First-principles data

When Mg2Sc2Te5 (C2/m) is calculated with r2SCAN+rVV10, the V/N is 28.5 Å^3/atom. We ran DFT-r2SCAN on Cu2Ta3NbO11 (C2/c) and found that its V/N is 12.3 Å^3/atom. We ran DFT-r2SCAN on Lu3CdN (Pm-3m) and found that its V/N is 20.4 Å^3/atom. We ran DFT-r2SCAN on PbZrF8 (I-4m2) and found that its V/N is 12.7 Å^3/atom. When LaZnSiSb (Cmcm) is calculated with r2SCAN+rVV10, the V/N is 26.7 Å^3/atom. When Fe14O19(OH)4·2H2O (C2) is calculated with r2SCAN+U+rVV10, the V/N is 9.8 Å^3/atom. When NiPd6Sb (Fm-3m) is calculated with DFT-r2SCAN, the V/N is 15.2 Å^3/atom. When SrAg3GaSe4 (P42/mmc) is calculated with DFT-r2SCAN, the V/N is 24.1 Å^3/atom. When NiGeWO6 (P21/c) is calculated with r2SCAN+U, the V/N is 10.4 Å^3/atom. We ran r2SCAN+U on MnTiIrO6 (Cmm2) and found that its V/N is 10.1 Å^3/atom. In experiments on CuSO4·H2O (P-1), the volume is 9.69 Å³/atom (100 K, diffraction). We ran r2SCAN+U on poitevinite (CuSO4·H2O) and found that its V/N is 9.8 Å^3/atom. We ran r2SCAN+U on HfMoO4 (I41/a) and found that its V/N is 10.5 Å^3/atom.